Calculated properties

## rhombohedral Sb2Te3 (space group R-3m), -1.6% uniaxial strain along [1-100]
r²SCAN+D3(BJ) results
volume: 32.6 Å³ per atom
lab value: unstrained Sb2Te3 (R-3m): volume 31.24 Å³/atom (diffraction)

## orthorhombic Mo2N (molybdenum nitride) (space group Pnnm, No. 58)
SevenNet-0 (machine-learned potential) results
volume: 12.2 Å³ per atom
lab value: Mo2N (I41/amd): volume 11.76 Å³/atom (diffraction)

## 4H-ZnS, -2.4% [11-20] uniaxial strain
DFT (LDA) results
volume: 18.8 Å³ per atom
lab value: unstrained ZnS (4-layer polytype, P63mc): volume 19.81 Å³/atom (diffraction)

## BaAg2 (space group P6/mmm)
DFT-PBEsol results
volume: 28.3 Å³ per atom
lab value: BaAg2 (Imma): volume 27.99 Å³/atom (293 K, diffraction)

## rock-salt LuSe (space group Fm-3m)
N12 results
remark: doubtful: it relaxed to a cell whose proportions differ from the given one's by over 8%
volume: 21.6 Å³ per atom
lab value: volume 21.67 Å³/atom (diffraction)

## triclinic Cd4Zn2Se2Te3S (space group P1, No. 1), +1% (100) biaxial strain
DFT-r2SCAN results
volume: 29.3 Å³ per atom

## tetragonal SnSe2 (tin selenide) (space group I-42d, No. 122)
GAM results
volume: 35.7 Å³ per atom
lab value: SnSe2 (P-3m1): volume 25.73 Å³/atom (diffraction)

## rhombohedral Pb2Zn3S2Se3 (space group R3m, No. 160)
PET-OMat-S (machine-learned potential) results
volume: 27.7 Å³ per atom

## orthorhombic BaSrZnGe (barium strontium zinc germanide) (space group Amm2, No. 38)
DFT-r2SCAN results
volume: 32.5 Å³ per atom

## triclinic K2Sb2SSe3 (space group P1, No. 1)
LAK results
volume: 33.1 Å³ per atom

## tetragonal FrGaO2 (francium gallium oxide) (space group I-42d, No. 122), -3.6% (001) biaxial strain
r²SCAN+D3(BJ)-ATM results
volume: 18.0 Å³ per atom

## rhombohedral Li2MgZnH6 (lithium magnesium zinc hydride) (space group R3, No. 146), under 6 GPa pressure
PET-OMat-S (machine-learned potential) results
volume: 8.0 Å³ per atom